DFT results

crystal; symmetry; system; measured; method; remark; result
hawleyite (CdS); -; neutral interstitial H, S-rich case, periodic cell with 32 atoms; -; MACE-MPA-0 (machine-learned potential); -; defect formation enthalpy ΔH_f 0.9 eV
orthorhombic HfTiO4(1 0 0) slab; Pmma; t_film = 5.9 Å; -; GGA-PBE; -; "average nearest-neighbor distance 1.919 angstrom; slab thickness between the outermost nuclei 4.804 angstrom; closest atom–atom distance 1.766 angstrom"
hcp Fe(0001) slab; P6_3/mmc; t_film = 7.6 Å; Fe (bcc, Im-3m): work function = 4.68 eV (He I UPS); GGA-PBEsol; doubtful; workfunction 4.7 eV
orthorhombic W2Se3Te; Pmc2_1; freestanding sheet, 2 ML; -; PBE+D3(BJ); -; cleaving energy 0.6 J/m²
CoAgAl2; P4/mmm; (110) surface, 8.0 Å film; -; DFT-LDA; -; "D(E) averaged from about 0.2 eV below to about 0.2 eV above E_F 0.491 states/eV per atom; maximum site-projected spin moment 0.000 Bohr magnetons"
monoclinic SnPtS4; P2/m; freestanding sheet, thickness 1 layer; -; PBE+D3(BJ); -; calculated E_g^dir 1.755 eV
tetragonal KNb4O5F; P4/mmm; O-site B (4-fold site), substituted fraction x = 1/15; -; r2SCAN meta-GGA; -; D(E) averaged from about 0.4 eV below to about 0.4 eV above E_F 0.294 states/eV per atom
monoclinic HfTi5N6; C2/m; -; -; GGA-PBE; doubtful: it includes the strain energy of another functional's geometry; heat of formation -1.9 eV atom⁻¹
cubic Li3OCl; Pm-3m; neutral Cl vacancy defect, 40-atom host supercell; -; HSE06@PBE; -; "calculated largest energy gap near the Fermi level 3.202 eV; calculated energy gap between occupied and unoccupied states 0.958 eV; net spin magnetisation per cell 1 Bohr magnetons; maximum site-projected spin moment 0.010 Bohr magnetons"
GaAlNAs; P3m1; (11-20) surface, 7.2 Å film; -; r2SCAN meta-GGA; -; surface energy per unit area 0.1 J/m²
cubic TbAuCu4; F-43m; Tb-site Hf, substituted fraction x = 1/4; -; GGA-PBE; -; "cell length a 7.108 angstrom; ⟨d_NN⟩ (dopant site, 16-fold coordination) 2.930 angstrom; atomic volume change ΔΩ/Ω_0 -2.027 %"
hexagonal AlVC2(11-20) slab; P6_3mc; t_film = 4.9 Å; -; GGA-PBEsol; -; electron affinity (EA) 4.1 eV
GeSi3; P3m1; neutral Ge interstitial, 36-atom cell; -; GGA-PBEsol; -; "net spin magnetisation per cell 0.002 Bohr magnetons; maximum site-projected spin moment 0.000 Bohr magnetons"
GaSe; -; Se-site As in a sheet, x_As = 25%; -; GGA-PBE; -; "z_max − z_min of the atomic positions 4.662 angstrom; ⟨d_NN⟩ (dopant site, 3-fold coordination) 2.426 angstrom; ΔA_atom/A_atom 4.665 %"
In2Al5AsSbP5; Cm; -; -; GGA-PBEsol; -; "mean separation ⟨d⟩ between antimony and its 4 closest neighbors 2.642 angstrom; mean separation ⟨d⟩ between phosphorus and its 4 closest neighbors 2.441 angstrom"
monoclinic Sc2GeHfO7(0 1 0) slab; Cm; t_film = 13.2 Å; -; BLYP; -; IP 6.5 eV
monoclinic GeSi2N4(0 1 0) slab; P2_1/m; t_film = 7.4 Å; -; GGA-PBEsol; -; electron affinity (EA) 4.8 eV
cubic Mg2AgZn; Fm-3m; Ag-site Cd, substituted fraction x = 1/8; -; GGA-PBE; -; "cell length a 6.659 angstrom; ⟨d_NN⟩ (dopant site, 8-fold coordination) 2.940 angstrom; atomic volume change ΔΩ/Ω_0 0.862 %"
AuAg; R-3m; (11-20) surface, 7.3 Å film; -; PBE+rVV10L; doubtful; D(E) averaged from about 0.2 eV below to about 0.2 eV above E_F 0.366 states/eV per atom
auricupride (Cu3Au); -; neutral Au vacancy defect, 32-atom host supercell; -; PBE+D3; -; D(E) averaged from about 0.4 eV below to about 0.4 eV above E_F 0.269 states/eV per atom
Al2NP; R3m; (11-20) surface, 8.6 Å film; -; PBE+D3(BJ); -; calculated bandgap 0.7 eV
monoclinic Hf2ZrMoPb2; C2/m; neutral antisite Zr on the Pb sublattice, 36-atom host supercell; -; r2SCAN meta-GGA; -; D(E) averaged from about 0.4 eV below to about 0.4 eV above E_F 0.649 states/eV per atom
monoclinic Se; C2; -; Se (gray, helical chains, P3121): band gap = 1.84 eV; PBEsol0; -; calculated bandgap 1.3 eV
monoclinic TaReSi4(1 1 0) slab; C2/m; t_film = 9.0 Å; -; GGA-PBE; -; D(E) averaged from about 0.2 eV below to about 0.2 eV above E_F 0.420 states/eV per atom
orthorhombic Ga2AlAs3(0 1 0) slab; Imm2; t_film = 6.0 Å; -; HSE06@PBE; -; calculated E_g^dir 1.401 eV
trigonal Ag2F; P-3m1; F-site O, substituted fraction x = 1/9; -; DFT-LDA; -; "cell length a 2.908 angstrom; c-axis lattice parameter 5.581 angstrom; ⟨d_NN⟩ (dopant site, 6-fold coordination) 2.313 angstrom; atomic volume change ΔΩ/Ω_0 -0.465 %"
laitakarite (Bi4Se3); R-3m; neutral Bi vacancy defect (next to 6 Se), 28-atom host supercell; -; PBE+D3; doubtful; "net spin magnetisation per cell 0.000 Bohr magnetons; maximum site-projected spin moment 0.000 Bohr magnetons"
rhombohedral Ni3C; -; -; Ni3C (hexagonal, R-3c): formation enthalpy = 36 kJ/mol, or 0.0933 eV/atom (298 K); GGA-PBEsol; -; heat of formation 0.0 eV atom⁻¹
orthorhombic HfZr2N3(0 1 0) slab; Pmmn; t_film = 6.9 Å; -; GGA-PBE; -; workfunction 2.2 eV
trigonal Sn2SSe3; P3m1; neutral antisite S on the Sn sublattice (next to 6 Se), 24-atom host supercell; -; PBE+D3(BJ); -; "average outward movement of the atoms coordinating the defect site -0.102 angstrom; maximum atomic displacement in the host lattice 0.109 angstrom"
monoclinic GeSiN2O; Cm; neutral Si vacancy defect, 30-atom host supercell; -; GGA-PBEsol; doubtful; maximum site-projected spin moment 0.387 Bohr magnetons
Sr2PbSn3O6; -; freestanding sheet; -; r2SCAN meta-GGA; doubtful: it includes the strain energy of another functional's geometry; E_mix (reference: PbSnO2 and SrSnO2 sheets of the same type) -29.11 meV atom⁻¹